[HSE12s] antiperovskite Ca3SnO, under uniaxial strain of +1.5% in the [111] direction: calculated band gap = 0.41 eV
[LAK] orthorhombic C2 Si3 (Imma, orthorhombic), pressurized to 3 GPa: calculated band gap = 0.00 eV
[r²SCAN] tetragonal As1 Cu3 S4 (I-42m, tetragonal), (100)-plane biaxial strain: -2.4%: calculated band gap = 0.00 eV; vs experiment: unstrained As1 Cu3 S4 (I-42m): band gap 1.2 eV
[BLYP] orthorhombic Ti-Cu-Al compound Ti2Cu3Al (Cmmm, orthorhombic): calculated band gap = 0.00 eV
[WC+SOC] perovskite SrBiO3: calculated band gap = 0.45 eV
[r2SCAN+D3(BJ)] hexagonal ordered In0.5Ga0.5Se0.5Te0.5 (P-6m2, hexagonal): calculated band gap = 0.31 eV
[r²SCAN] tetragonal ordered In0.5Ga0.5Sb (P-4m2, tetragonal): calculated band gap = 0.00 eV; vs experiment: In0.5Ga0.5Sb (alloy, F-43m): band gap 0.43 eV
[HSE06] trigonal Al5 As1 Ga3 N7 (P3m1, trigonal): calculated band gap = 0.00 eV